Crystal & Symmetry & System & Theory & Remark & Result & measured \\
\hline
In$_2$BN$_2$As & Imm2, orthorhombic & - & PET-MAD-S 1.6 (machine-learned potential) & without LO-TO splitting & highest optical phonon frequency at Γ 928 cm⁻¹ & - \\
AlInO$_3$ & R-3c, rhombohedral & constrained to the ScInO$_3$ lattice & SCAN & - & electron effective mass m* 0.20 m_0 & - \\
GdB$_3$O$_6$ & C2/c, monoclinic & - & PBE0 & - & magnetic moment 0.7 μ_B/atom & - \\
half-Heusler YPtSb & - & +2% (001) biaxial strain, out-of-plane dimension fixed & DFT-HSE06 & - & computed band-gap energy 0.6 eV & unstrained YPtSb (F-43m): band gap 0.16 eV (high-temperature resistivity) \\
In$_2$GaAlS$_6$ & Cm, monoclinic & biaxial ε$_∥$ = +2%, (010) plane & DFT-PBEsol & - & first-shell In bond distance (max.) 2.965 Å; ε$_⊥$ (normal to the (010) plane) -0.581 % & - \\
AgLiCl$_2$ & R-3m, rhombohedral & under uniaxial strain of +1% in the [0001] direction, other dimensions fixed & MACE-MPA-0+D3(BJ) (machine-learned potential) & - & lowest zone-center optical phonon frequency (negative if imaginary) 68.70 cm⁻¹ & - \\
Li$_2$SeO & P6$_3$mc, hexagonal & constrained to the Li$_2$SO lattice & DFT-r2SCAN & - & near-Fermi-level density of states (DOS, window half-width ≈ 0.2 eV) 0.151 states/eV per atom & - \\
Ru2IrCuAl4 & Pmmm & +1.5% biaxial strain in the (100) plane & DFT-PBE & - & a 3.011 Å; lattice parameter b 4.273 Å; c 8.568 Å; calculated density 8.523 g/cm^3; mean nearest-neighbour (NN) spacing 2.589 Å; shortest bond length from Cu to its first coordination sphere 2.614 Å & - \\